First-principles data

## Tl5Fe3O7 (P1)
r²SCAN results
mean atomic volume: 19.9 A^3/atom

## Sb (antimony) (Cmce)
r2SCAN+rVV10 results
mean atomic volume: 31.9 A^3/atom
lab value: Sb (R-3m): volume = 29.99 Å³/atom (78 K, diffraction)

## BaSe (barium selenide) (Cmcm), gap: G0W0, wavelength: 589, thickness: 500
r2SCAN+rVV10 with independent particles and G0W0's gap, where absorption reaches 1 per μm results
threshold energy hν for an absorption coefficient of 1 per micron: 3.40 eV

## Hf2Ir2PtZn (P-3m1)
r²SCAN results
total magnetic moment per atom: 0.00 μB per atom

## Sr2LuSbO6 (P2_1/c)
PBE0 results
DFT-PBE0 energy gap Eg: 6.27 eV

## Sr2CoO4 (I4/mmm)
r²SCAN results
mass per unit volume: 5.61 g cm⁻³
cohesive energy: 5.10 eV per atom
electronic density of states at the Fermi level N(EF): 0.36 per eV per atom

## Dy2ReOsB4 (Pmc2_1)
GGA-PBE results
remark: 4f moments left out
total magnetic moment per atom: 0.00 μB per atom

## Na2OsSbO6 (R32)
r2SCAN+rVV10 results
ΔEf: -1.61 eV per atom

## CrHfTaO6 (P4_2nm)
GGA-PBE results
mass per unit volume: 8.02 g cm⁻³
decomposition energy ΔEd (compound minus competing phases): 28 meV per atom
cohesive energy: 6.94 eV per atom

## Ca3Fe2O4Br2 (I4/mmm)
r2SCAN+rVV10 results
mean atomic volume: 15.8 A^3/atom

## Ti3Cu2Si3 (Cmcm)
GGA-PBE results
mean atomic volume: 14.2 A^3/atom

## Li4VO4F (I-4)
r²SCAN results
mean atomic volume: 10.4 A^3/atom

## CuVS3 (Pnma)
r²SCAN results
shear modulus: 25 GPa
Young's modulus (Y): 64 GPa

## CoNbBr6 (P1)
r2SCAN+U+rVV10 results
mass per unit volume: 4.53 g cm⁻³
decomposition energy ΔEd (compound minus competing phases): 76 meV per atom

## KN3 (P2/m)
r2SCAN+rVV10 results
total magnetic moment per atom: 0.00 μB per atom

## TlAgSe (P-62m)
r2SCAN+rVV10 results
bulk modulus B0: 53 GPa